* NiO, 2D form, using the SnO cell parameters: GGA-PBE net magnetization 0.6 μB per atom
* Zr$_{2}$CaSrO$_{6}$ (P4/mmm): GGA-PBE ΔE$_{f}$ -3.2 eV/atom
* Hf$_{2}$SrBaO$_{6}$ (P4/mmm), under uniaxial strain of -2% in the [010] direction: GGA-PBE E$_{strained}$ − E$_{unstrained}$ 4.572 meV/atom, tension-positive uniaxial stress -4.914 GPa
* In$_{2}$PSb (P4/mmm): PET-MAD-S 1.6 (machine-learned potential) (remark: without LO-TO splitting) highest optical phonon frequency at Γ 181 cm^-1
* Al$_{4}$PSb$_{3}$ (Pmm2), biaxially strained by -1% in the (001) plane: PBE+D3 average volume per atom 27 A^3/atom
* CoIr$_{2}$Ru$_{3}$ (P-3m1), under uniaxial strain of -1.5% in the [0001] direction: PET-OMat-S (machine-learned potential) E$_{strained}$ − E$_{unstrained}$ 5.194 meV/atom, tension-positive uniaxial stress -8.245 GPa
* LiScO2 (I41/amd): GGA-PBEsol (remark: without LO-TO splitting) highest optical phonon frequency at Γ 510 cm^-1
* PtTi$_{2}$Se$_{2}$Te$_{4}$ (P3m1): GGA-PBE (remark: doubtful: it includes the strain energy of another functional's geometry) ΔE$_{f}$ -0.7 eV/atom
* AlInP$_{2}$ (P3m1): GW (G0W0 from PBE) calculated min. direct gap 2.162 eV; vs lab value: Al0.5In0.5P (alloy, F-43m): smallest direct gap 2.69 eV (film, 5 K)
* Ru$_{2}$LaKO$_{6}$ (P4/mmm), biaxially strained by -3% in the (100) plane: SevenNet-l3i5 (machine-learned potential) E$_{strained}$ − E$_{unstrained}$ 22.05 meV/atom, mean in-plane stress (negative in compression) -9.252 GPa
* zincochromite (Cr$_{2}$ZnO$_{4}$), under biaxial strain of +2.4% in the (001) plane, other dimensions fixed: rigid-ion Morse (force field) (remark: not the ground state) lowest q = 0 optical phonon frequency ν$_{opt}$ (minus sign if imaginary) 154.3 cm^-1
* CuIn$_{2}$ (Fm-3m), under 20 GPa pressure, initially cubic Fm-3m: MACE-MPA-0 (machine-learned potential) average volume per atom 18 A^3/atom
* W4Cr (R-3m), -1% biaxial strain in the (11-20) plane: AM05 calculated bandgap energy 0.0 eV
* GeBiSb3S7 (P3m1): B3LYP calculated min. direct gap 1.400 eV
* NaInCl4 (P3m1), on the lattice of NaInBr4: PBE+D3(BJ) mean distance to the closest neighbouring atom 2.804 Å, first-shell ⟨d⟩ at the Cl site 2.902 Å
* LiSb$_{2}$ (Cmcm): PET-MAD-S 1.6 (machine-learned potential) average volume per atom 25 A^3/atom
* HgSnS$_{2}$ (R3m): rev-vdW-DF2 average volume per atom 26 A^3/atom
* NbHfCSi (R3m): GGA-PBEsol ΔE$_{f}$ -0.6 eV/atom
* α-Si$_{3}$N$_{4}$ (P31c), under uniaxial strain of -0.5% in the [11-20] direction: GGA-PBEsol average volume per atom 11 A^3/atom; vs lab value: unstrained Si3N4 (P31c): volume 10.49 Å³/atom (diffraction)
* Al$_{2}$YScN$_{4}$ (Pm): GGA-PBEsol calculated bandgap energy 2.3 eV
* HgCd$_{3}$S$_{3}$Se (Pm), under uniaxial strain of -1.5% in the [001] direction: PBE+D3 direction-averaged hole mass m$_{h}$ (harmonic mean) 0.218 m_0, E$_{strained}$ − E$_{unstrained}$ 0.638 meV/atom, tension-positive uniaxial stress -0.526 GPa
* NbFeB (Fmmm): PET-OMat-S (machine-learned potential) largest normal-mode wavenumber at the simulation cell's Brillouin-zone center 638.0 cm^-1
* TaScO$_{4}$ (Cmc2$_{1}$): SevenNet-0 (machine-learned potential) average volume per atom 13 A^3/atom
* vacancy-ordered double perovskite SnCs$_{2}$Cl$_{6}$, biaxially strained by -2% in the (001) plane: PET-OMAD-S+D3(BJ) (machine-learned potential) E$_{strained}$ − E$_{unstrained}$ 1.998 meV/atom, mean in-plane stress (negative in compression) -0.624 GPa